{"formula": "C15 Co₂Ti", "xc": "r2SCAN meta-GGA", "lattice constant a [Å]": 6.578, "measured": "a = 6.69 Å (MgCu2 type (C15))"}
{"formula": "AgAlCoTi", "sg": "P4mm, no. 99", "case": "at a (001) biaxial strain of -3.6%", "xc": "DFT (PBEsol)", "lattice constant a [Å]": 2.738, "lattice constant c [Å]": 7.330}
{"formula": "MoNbS₄", "sg": "P6̄m2, no. 187", "case": "Sb-for-S substitution (next to 3 Nb), 25% Sb-doped", "xc": "rVV10", "lattice constant a [Å]": 3.246, "lattice constant c [Å]": 13.48, "mean distance from the doped site to its 3 nearest neighbours [Å]": 3.044, "change in volume per atom [%]": 6.237}
{"formula": "Cu₂Na₂O₆Te", "sg": "C2/m, no. 12", "xc": "r2SCAN meta-GGA", "lattice constant a [Å]": 5.774, "lattice constant b [Å]": 8.648, "lattice constant c [Å]": 5.943, "measured": "a = 5.702, b = 8.657, c = 5.939 Å (295 K, neutron powder diffraction, on the paper's own axes)"}
{"formula": "ordered Sb₂S₁.₅Te₁.₅", "sg": "Cm, no. 8", "xc": "PBE+D3(BJ)", "lattice constant a [Å]": 19.25, "lattice constant b [Å]": 4.073, "lattice constant c [Å]": 7.041, "density [g/cm³]": 5.859, "mean distance to the nearest neighbour [Å]": 2.818, "β of the conventional cell [°]": 97.39}
{"formula": "Bi₂La", "sg": "Cmce, no. 64", "case": "Y-for-La substitution, substitution level 1/8", "xc": "DFT (PBEsol)", "lattice constant a [Å]": 6.550, "lattice constant b [Å]": 6.418, "lattice constant c [Å]": 18.01, "mean distance from the doped site to its 9 nearest neighbours [Å]": 3.353, "change in volume per atom [%]": -0.971}
{"formula": "ordered Zr₀.₅Ti₀.₅SSe", "sg": "P3m1, no. 156", "case": "I-for-Se substitution (next to 3 Zr), doped at 1 in 8, biaxially strained by -3% in the (0001) plane", "xc": "PBE+D3(BJ)", "lattice constant a [Å]": 3.456, "lattice constant c [Å]": 12.00, "mean distance from the doped site to its 3 nearest neighbours [Å]": 2.897, "change in volume per atom [%]": 1.999}
{"formula": "HfSe₄Sn", "sg": "P3̄m1, no. 164", "case": "Te-for-Se substitution (next to 3 Hf), substitution level 1/16", "xc": "r2SCAN+D3(BJ)", "lattice constant a [Å]": 3.802, "lattice constant c [Å]": 12.54, "mean distance from the doped site to its 3 nearest neighbours [Å]": 2.876, "change in volume per atom [%]": 1.628}
{"formula": "ordered Sc₀.₆In₀.₄N", "sg": "Immm, no. 71", "xc": "DFT (PBE)", "lattice constant a [Å]": 3.263, "lattice constant b [Å]": 4.602, "lattice constant c [Å]": 16.18, "density [g/cm³]": 5.941, "mean distance to the nearest neighbour [Å]": 2.270, "shortest distance between two atoms [Å]": 2.237}
{"formula": "CoCuSi4", "sg": "R-3m", "xc": "DFT (PBEsol)", "lattice constant a [Å]": 3.853, "lattice constant c [Å]": 18.82, "density [g/cm³]": 4.833, "mean distance to the nearest neighbour [Å]": 2.312, "shortest distance between two atoms [Å]": 2.274}
{"formula": "NZr", "sg": "P6₃/mmc, no. 194", "case": "Hf-for-Zr substitution, 12.5% Hf-doped", "xc": "DFT (PBEsol)", "lattice constant a [Å]": 3.158, "lattice constant c [Å]": 5.434, "mean distance from the doped site to its 6 nearest neighbours [Å]": 2.255, "change in volume per atom [%]": -0.409}
{"formula": "Al2PAs", "sg": "R3m", "case": "Se substituting for P, 1 in 7", "xc": "DFT (PBEsol)", "lattice constant a [Å]": 3.947, "lattice constant c [Å]": 19.35, "mean distance from the doped site to its 4 nearest neighbours [Å]": 2.547, "change in volume per atom [%]": 0.456}
{"formula": "ClNSr₂", "sg": "R3̄m, no. 166", "case": "In-for-Sr substitution, substitution level 1/14", "xc": "DFT (PBE)", "lattice constant a [Å]": 3.879, "lattice constant c [Å]": 21.56, "mean distance from the doped site to its 3 nearest neighbours [Å]": 2.369, "change in volume per atom [%]": -0.623}
{"formula": "HfTiSi2", "sg": "P21/m", "xc": "DFT (PBE)", "lattice constant a [Å]": 5.148, "lattice constant b [Å]": 3.719, "lattice constant c [Å]": 6.760, "density [g/cm³]": 7.250, "mean distance to the nearest neighbour [Å]": 2.541, "β of the conventional cell [°]": 90.95}
{"formula": "Mo2SSe2Te", "sg": "P3m1", "case": "V substituting for Mo (next to 3 S and 3 Se), 25% V", "xc": "PBE+D3(BJ)", "lattice constant a [Å]": 3.299, "lattice constant c [Å]": 25.26, "mean distance from the doped site to its 6 nearest neighbours [Å]": 2.435, "change in volume per atom [%]": -0.906}
{"formula": "Sn2S3Se", "sg": "P3m1", "case": "Bi substituting for Se, 1 in 4", "xc": "PBE+D3(BJ)", "lattice constant a [Å]": 3.686, "lattice constant c [Å]": 12.02, "mean distance from the doped site to its 3 nearest neighbours [Å]": 3.067, "change in volume per atom [%]": 1.190}